1. W2MoN3 [P4mm]: r²SCAN E_form -0.5 eV/atom
2. Li2CdZnGeO5 [P2_1]: SCAN ρ_calc 4.87 g cm⁻³
3. Na6Ca(SO4)4 [C2]: G0W0 from r²SCAN calculated G0W0 band gap 9.37 eV
4. Ge2Ta2O7 [Cmc21], (110) surface: r²SCAN+rVV10 VBM depth below vacuum 6.4 eV
5. CoIrGa2 [Fm-3m]: r²SCAN ρ_calc 12.44 g cm⁻³, ΔE vs. competing phases 33 meV atom⁻¹, E_coh per atom 4.73 eV/atom, DOS at the Fermi level 0.25 per eV per atom
6. Hf10Ga7 [P-31m], (11-22) surface: r²SCAN γ_surf 1.9 J/m^2
7. Be2GaPN4 [I-4]: r²SCAN ρ_calc 4.21 g cm⁻³, ΔE vs. competing phases 23 meV atom⁻¹, E_coh per atom 5.12 eV/atom
8. Nb4CoGa [P4/mcc], (110) face, treated as non-magnetic: r²SCAN γ_surf 2.6 J/m^2
9. Sc3Ni [Pnma], (210) face, treated as non-magnetic: r²SCAN γ_surf 1.4 J/m^2
10. NaNbTe2 [P6_3/mmc]: r²SCAN+rVV10 modulus of rigidity 34 GPa, elastic modulus (E) 83 GPa
11. Zr5Pd5Cu2Au8 [P2/c], (010) face: the study of adsorption in HSE06+D4 (starting from r²SCAN's structures) adsorption energy of hydrogen from HSE06 with the D4 dispersion correction -0.53 eV
12. Li2ZnMo2O8 [R3]: r²SCAN+U ΔE vs. competing phases 43 meV atom⁻¹
13. CuMgO2 [Cmme]: HSE06 total magnetic moment per atom 0.0 Bohr magnetons per atom
14. Y3BiTi4O14 [C2/c]: PBEsol total magnetic moment per atom 0.0 Bohr magnetons per atom
15. Ti6C2N3 [C2/m]: r²SCAN E_form -1.5 eV/atom
16. Hf5Hg3N3 [P3m1]: r²SCAN compression modulus 155 GPa
17. TmTi30C31 [R-3]: r²SCAN compression modulus 257 GPa
18. Rh2TlAl [P4/mmm]: r²SCAN total magnetic moment per atom 0.0 Bohr magnetons per atom
19. verneite (Na2Ca3Al2F14): r²SCAN ρ_calc 3.04 g cm⁻³, ΔE vs. competing phases 0 meV atom⁻¹, E_coh per atom 5.22 eV/atom; vs experimental value: density = 2.974 g/cm³ (verneite, from unit cell and empirical formula of natural sample, X-ray density)
20. YPt5Al [P4/mmm]: r²SCAN modulus of rigidity 69 GPa, elastic modulus (E) 183 GPa
21. ZrSiTe [P4/nmm]: PBEsol compression modulus 72 GPa; vs experimental value: bulk modulus = 40.9 GPa (single crystal, high-pressure single-crystal X-ray diffraction)
22. W3B2 [P4/mbm]: r²SCAN E_form -0.3 eV/atom
23. Ni4Al3Ge [Im-3m]: LDA E_form -0.6 eV/atom
24. MoPo2 [P63/mmc]: r²SCAN+rVV10 total magnetic moment per atom 0.0 Bohr magnetons per atom